compound  symmetry  case  theory  remark  result  lab value
Co2Ni2As3P  Pmm2  -  GGA-PBEsol  doubtful: the cell and its end members may not have kept one structure  mixing enthalpy with respect to Pmma CoNiAs2 and Pmma CoNiP2 10.39 meV atom⁻¹  -
WGeSi(110) slab  I4mm  d_slab = 7.0 Å  GGA-PBE  -  work function φ 4.35 eV  -
SnGe2Te3  Cm  (010) surface, 6.4 Å film  GGA-PBEsol  -  IP 4.64 eV  -
NbV  -  thin film exposing the (100) face, approximately 8 Å thick, with Ta on the outermost V sites  GGA-PBE  doubtful  average nearest-neighbor distance ⟨dNN⟩ 2.639 angstrom; vertical distance between the top and bottom atoms 6.308 angstrom; substituent–host NN distance in the slab 2.629 angstrom  -
clinoenstatite-type magnesium metagermanate  -  -  PET-MAD-S 1.6 (machine-learned potential)  -  atomic volume 10.9 Å3/atom  volume = 10.88 Å³/atom (293 K, diffraction)
B2 iron rhodium(110) slab  Pm-3m  d_slab = 10.5 Å  GGA-PBEsol  -  net magnetization 2.12 Bohr magnetons per atom  -
Ti2ZrNbGe2Si6  C222  -  GGA-PBE  doubtful: it includes the strain energy of another functional's geometry  ΔHf -0.49 eV/atom  -
MoGeSi  I4mm  W at the Mo position (W(Mo)), on 1 of 9 sublattice sites  GGA-PBE  -  a-axis lattice constant 3.278 angstrom; c-axis length 8.084 angstrom; avg. dopant–NN distance (10 neighbors) 2.680 angstrom; ΔV/V (per-atom volumes) 0.075 %  -
TiCrCl6  R3  freestanding sheet, 1-layer-thick film  rev-vdW-DF2  -  IP 5.43 eV  -
Ta4WC5(100) slab  I4/m  d_slab = 7.1 Å  GGA-PBE  -  average DOS within approximately ±0.2 eV of the Fermi level 0.345 states/eV per atom  -
ordered CdS0.5Se0.5(11-20) slab  P3m1  d_slab = 6.3 Å  GGA-PBEsol  -  IP 5.94 eV  -
simple cubic germanium  Pm-3m  -  GFN1-xTB (tight binding)  -  average DOS within approximately ±0.4 eV of the Fermi level 0.524 states/eV per atom  -